1. IGZO (P2/m, No. 10), magnesium–vacancy complex (MgZn–VZn), ordered-cation model, N↑ − N↓ equivalent to 1 μB at q = +1 and 0 μB at q = 0: HISS (remark: one charge is never the lowest (negative U); such values missed their lab check) relaxation energy (charge +1, from the geometry of charge 0) 1.57 eV, Huang Rhys factor (charge +1, from the geometry of charge 0) 43, effective phonon energy (charge +1, along the +1/0 configuration coordinate) 33 meV, relaxation energy (charge 0, from the geometry of charge +1) 1.73 eV, Huang Rhys factor (charge 0, from the geometry of charge +1) 44, effective phonon energy (charge 0, along the +1/0 configuration coordinate) 36 meV
2. In-Ga-O in the amorphous phase (In:Ga at. ratio 2:1), O atom (neighbours In at 2.11 Å (which has 5 O), In at 2.12 Å (6 O), In at 2.29 Å (5 O), In at 2.57 Å (6 O); 2.57 Å from the defect) at an O vacancy (charge 0; the missing O was bonded to 3 In; nearest metals In at 1.6 Å, In at 1.9 Å, In at 2.3 Å, In at 3.3 Å and In at 3.5 Å), 1 eV broadening, energies calibrated against the measured ZnO peak: r²SCAN with a full core hole (remark: not checked against measurements; a learned potential made the glass) peak cross-section of the O K-edge absorption (1st of 3 peaks) 1.00 Mb, peak cross-section of the O K-edge absorption (2nd of 3 peaks) 0.79 Mb, peak cross-section of the O K-edge absorption (3rd of 3 peaks) 0.54 Mb
3. α-Ga2O3 (R-3c), Mg on Ga's site, charge +1, no free-carrier scattering, 1e20 defects/cm³: HSE06 (partly with r²SCAN force constants) + T-matrix and Boltzmann transport (remark: the same calculation in r2SCAN missed its lab check on dopants that give free carriers; the defect's scattering is probably a little low) mean phonon-defect scattering rate from the force-constant change alone (1.5 THz) 2.7 ns⁻¹, mean phonon-defect scattering rate from the force-constant change alone (2 THz) 9.3 ns⁻¹, mean phonon-defect scattering rate from the force-constant change alone (3 THz) 78 ns⁻¹, mean phonon-defect scattering rate from the force-constant change alone (4 THz) 110 ns⁻¹, mean phonon-defect scattering rate from the force-constant change alone (6 THz) 100 ns⁻¹, mean phonon-defect scattering rate from the force-constant change alone (8 THz) 140 ns⁻¹
4. α-cristobalite SiO2(101) with 4.9 single silanols per nm², O atom (in CH5O3Si; bonded to 2 O) of the adsorbed product of the step O-SiH2Me* + O3 → O-SiHMe(OOOH)* (earlier: SiH3Me binds at O-H and loses H as H2), coverage 0.61 per nm²: r²SCAN ΔSCF on r²SCAN+rVV10 geometries (remark: its lab check passed, but had no case like this; the product may have lower forms) initial-state part of the O 1s shift (relative to the substrate's own line) 3.02 eV
5. amorphous In-Ga-Zn oxide (In:Ga:Zn = 3:2:1), O atom (bonded to 3 In and 1 Ga; 3.38 Å from the defect) at an O vacancy holding one H (charge +1; as H on metal; the missing O was bonded to 1 In, 1 Ga and 1 Zn; nearest metals Ga at 1.8 Å, Zn at 1.9 Å, In at 2.3 Å, Ga at 3.2 Å and Ga at 3.5 Å): DFT-r2SCAN (remark: such values missed their lab check; a learned potential made the glass) quadrupole coupling C_Q of ¹⁷O 2.63 MHz, field-gradient asymmetry η 0.64
6. zinc-blende aluminum phosphide (F-43m, No. 216), aluminum-site carbon (CAl), in the q = +1 charge state: r²SCAN + T-matrix (remark: not checked against measurements; the defect's scattering is probably a little low; a charged defect's resonance can depend on the cell's size) lowest resonant phonon-scattering frequency (sharp or broad, from the scattering phase shifts) 6.6 THz
7. the reaction MoF6* → MoF5* + F* on Mo(110) precovered with 3.6 CH3 per nm², 1.12 nm² cell: harmonic transition-state theory on optB88-vdW//rev-vdW-DF2 (remark: the same calculation in rev-vdW-DF2 missed its lab check on clean surfaces' barriers; it may split as it lands; the saddle is mainly another motion than the bond's breaking; may be too fast, as any rise to the separated fragments isn't counted; further bonds break past the saddle) log10 of the forward rate constant in s⁻¹ (200 °C) 6.6, log10 of the forward rate constant in s⁻¹ (300 °C) 7.6, log10 of the forward rate constant in s⁻¹ (400 °C) 8.4
8. initially bare NiSi(010), in the setting Pnma, whose b is the shortest axis, after adsorbing 7.1 S per nm², reaction H2S(g) → S(surface) + H2(g), 1.13 nm² cell: r²SCAN+rVV10 (remark: not checked against measurements; a rebuilt layer, which a real surface needn't reach; the starting surface has a lower form) mean reaction energy (from zero up to this coverage) -1.69 eV
9. In-Zn-O in the amorphous phase (In:Zn at. ratio 2:1), O atom (bonded to 3 In and 1 Zn; 3.02 Å from the defect) at an O vacancy with one H 3.7 Å away (charge -1; as H on metal; the missing O was bonded to 1 In and 2 Zn; the metals nearest to the vacant site are Zn at 1.7 Å, In at 1.8 Å, Zn at 1.8 Å, Zn at 3.0 Å and In at 3.4 Å): HSE06 on r²SCAN geometries (remark: such values missed their lab check; a learned potential made the glass; it may ionize in a larger cell; metals trap two of the electrons, and in HSE06 such forms are almost never as stable as charge +1) quadrupole coupling C_Q of ¹⁷O 2.70 MHz
10. Ir in place of one Si atom 4.5 Å below the Si-terminated IrSi(011) surface, axes b < a < c: r²SCAN+rVV10 on rescaled rev-vdW-DF2 geometries (remark: the same calculation in rev-vdW-DF2 missed its lab check on pure metals; a whole plane shifted sideways, so it may depend on the slab's size) substitution energy (Ir taken from solid Ir, Si returned to solid Si) 3.37 eV
11. SnCl2 + BBr3 → SnBrCl + BBr2Cl (gas-phase ligand exchange): r²SCAN-D4//ωB97X-D3(BJ) (remark: not checked against measurements) transition-state enthalpy at 298 K (relative to the separated reactants, singlet path, step 2 of 2) -29.3 kJ/mol
12. bixbyite In2O3 (Ia-3), Ga on In's site next to Hf on In's site, charge +1, on the In site with 6 O at 2.18 Å and the In site with 6 O at 2.13 to 2.23 Å: DFT-r2SCAN Bader charge of In (one atom 4.5 Å from the defect's centre) 1.93 e, Bader charge of In (one atom 4.7 Å from the defect's centre) 1.93 e, Bader charge of In (one atom 5.3 Å from the defect's centre) 1.94 e
13. monoclinic cobalt monogermanide: DFT-PBEsol lattice constant a 11.5224 Å, lattice constant b 3.7145 Å, lattice constant c 4.8635 Å [expt.: a = 11.65, b = 3.807, c = 4.945 Å (on the paper's own axes)]
14. gas-phase ligand-exchange TS for Rh(CH3)F5 + Al(CH3)3 → Rh(CH3)2F4 + Al(CH3)2F, quartet path, step 2 of 2: ωB97X-D3(BJ) Rh-F distance (bond that the reaction breaks) 2.70 Å, Rh-F Mayer bond order (bond that the reaction breaks) 0.12, Al-C distance (bond that the reaction breaks) 4.23 Å, Al-C Mayer bond order (bond that the reaction breaks) 0.00, Rh-C distance (bond that the reaction forms) 2.88 Å, Rh-C Mayer bond order (bond that the reaction forms) 0.23
15. MgO(100) with each replaced O exchanged for 2 F, 11.4 per nm², starting from the bare surface, recoil ejection of Mg from the surface, individual trajectory of magnesium recoiling perpendicularly outward from 0.45 Å below the slab's highest atom, initial kinetic energy 15.9 eV, 5 Mg–F bonds to the surface, 0 K, 1.41 nm² cell: r²SCAN molecular dynamics magnetic moment within the Mg's atomic spheres (at 4.84 fs) 0.00 μB, magnetic moment within the Mg's atomic spheres (at 9.85 fs) 0.00 μB, magnetic moment within the Mg's atomic spheres (at 14.33 fs) 0.00 μB, magnetic moment within the Mg's atomic spheres (at 20.39 fs) 0.00 μB, magnetic moment within the Mg's atomic spheres (at 27.55 fs) 0.13 μB, magnetic moment within the Mg's atomic spheres (at 34.56 fs) 0.19 μB
16. the reaction SiH2Br2* → SiHBr2* + H* on Si-terminated HfSi(210) (axes b < c < a): RPBE//rev-vdW-DF2 (remark: it probably has a faster way to split) activation barrier from the adsorbed reactant 0.31 eV, energy of the transition state relative to the gas-phase reactant -0.57 eV
17. 4H-silicon carbide, germanium–vacancy complex (GeSi–VC), hexagonal Si site plus cubic (k) C site, M(q = +1) = 1 μ_B, M(q = 0) = 0 μ_B: HISS (remark: a lower electronic state was found; such values missed their lab check) vertical emission energy if radiative (electron capture at charge +1) 0.90 eV, vertical photoionization energy (electron release from charge 0) 2.37 eV, vertical emission energy if radiative (hole capture at charge 0) 1.31 eV, vertical photoionization energy (hole release from charge +1) 2.79 eV
18. substitutional In on an Hf site near the amorphous HfO2/amorphous InGa3Zn2O8 interface, 0.4 Å from interface 1 into the amorphous HfO2 layer, 6 O neighbours, Fermi level at the valence-band maximum of amorphous InGa3Zn2O8, elemental references tetragonal In and hcp Hf: DFT-r2SCAN (remark: one site in one model; not converged with the cell's size; not checked against measurements) formation energy (charge +1) 6.30 eV
19. BBr3* dissociation to BBr2* + Br* at the (110) surface of tungsten: harmonic transition-state theory on optB88-vdW//rev-vdW-DF2 (remark: the same calculation in rev-vdW-DF2 missed its lab check on barriers; the saddle is mainly another motion than the bond's breaking) log10 of the backward rate constant in s⁻¹ (300 °C, per site at unit coverages) -13.7
20. ruthenium monosilicide (Pm-3m, No. 221), silicon-site vanadium: optB86b-vdW on r²SCAN geometries magnetic moment of V 0.03 μB
21. Si dangling bond (backed by three C) with N in place of the Si near the interface of nitrided SiO2 on the polar faces of 4H-SiC, 0.7 Å into 4H-SiC from interface 1, Si face (0001) of 4H-SiC against nitrided SiO2: HISS (remark: one site in one model; not checked against measurements) passivation reaction energy (negative if exothermic) exchanging atoms with N2 molecules and Si (Fermi level at mid-gap of 4H-SiC) 3.54 eV
22. germanium (Fd-3m, No. 227), interstitial H at the 90° Shockley partial, Burgers vector 1/6⟨112⟩, line along ⟨110⟩, glide plane (111), core structure: glide set, with the single-period reconstruction, one defect per 16.1 Å of line: HSE06 on r²SCAN geometries (remark: not checked against measurements; an electronic state is unsure) most stable charge state (at the core, Fermi level at mid-gap) -1 e, most stable charge state (in the bulk, Fermi level at mid-gap) 1 e, transition level above the bulk valence band (0/-1, at the core) 0.21 eV, transition level above the bulk valence band (+1/-1, in the bulk) 0.47 eV
23. solution-phase oxidation by HO2⁻ of the Si–Ge linkage in Si(GeH3)(OH)2–GeH3 (a cluster mimicking SiGe, with water as solvent), with 6 extra water molecules treated explicitly, 1 mol L⁻¹ etchant, oxidation via a multistep mechanism: ωB97M-V/SMD//B3LYP-D4 (remark: this method missed its lab check; ωB97M-V's barriers for Ge and SiGe are far above those from measured etch rates) gas-phase electronic part of the Gibbs energy barrier at 25 °C 16.3 kJ/mol, continuum solvation part of the Gibbs energy barrier at 25 °C 22.5 kJ/mol, zero-point part of the Gibbs energy barrier at 25 °C -1.4 kJ/mol, thermal enthalpy part of the Gibbs energy barrier at 25 °C -1.4 kJ/mol, entropic (-TΔS) part of the Gibbs energy barrier at 25 °C 2.6 kJ/mol
24. θ-phase TaN(0001) with one monolayer of NH occupying the lattice sites of the next N layer, reaction N-Ta(NtBu)(NEt2)2* + NH2 → N-Ta(NtBu)(NEt2)(NEtCHMe)* + NH3 (hydrogen abstraction by a radical; following N-H* + Ta(NtBu)(NEt2)3 → N-Ta(NtBu)(NEt2)2* + HNEt2; the grafted Ta is bonded to one N of the surface), 0.89 nm² simulation cell: rev-vdW-DF2//r²SCAN+rVV10 (remark: not checked against measurements; its electronic state is in doubt) activation barrier (from the adsorbed state) 0.02 eV, reverse barrier (from the adsorbed products) 1.00 eV